Calculated properties

HSE03 gives MgBaS₂ [Cmcm, no. 63] a computed energy gap of 3.0 eV. HISS gives NiNbB₄ [Cmmm, no. 65] a computed energy gap of 0.0 eV. DFT-HSE06 predicts that SnSrH₆ [Fm3̄m, no. 225] has a computed energy gap of 2.6 eV. DFT-HSE06 predicts that CuAu-type copper indium disulfide has a computed energy gap of 1.2 eV. In experiments on CuInS2 (I-42d), the band gap is 1.5 eV (optical absorption and thermoreflectance). PBEsol+D3(BJ) predicts that Mg6Ga3Si2Ge [C2] (-2.4% biaxial strain in the (001) plane, other dimensions held) has a computed energy gap of 0.0 eV. LAK gives TiMo2TaSi4 [Pmm2] (+3% uniaxial strain along [010], other dimensions held) a computed energy gap of 0.0 eV. DD-RSH-CAM predicts that SnInF₅ [Immm, no. 71] (-1.5% biaxial strain in the (001) plane) has a computed energy gap of 4.7 eV. HISS gives Ba₂SeH₂ [P3̄m1, no. 164] (at 8 GPa) a computed energy gap of 3.1 eV. vdW-DF-C09 gives Ba3In2O6 [I4/mmm] (-1% biaxial strain in the (110) plane) a computed energy gap of 0.9 eV. As measured, unstrained Ba3In2O6 (tetragonal, I4/mmm) has a band gap of 2.8 eV (powder). DD-PBE0 predicts that NaCuSe [Cmcm] has a computed energy gap of 2.7 eV. DFT-HSE06 gives zinc monoselenide (+2.25% uniaxial strain along [110]) a computed energy gap of 2.3 eV. Experiment gives unstrained ZnSe (cubic, F-43m) a band gap of 2.67 eV (300 K). TPSSh gives Li2RbPSe4 [I-42m] a computed energy gap of 2.4 eV.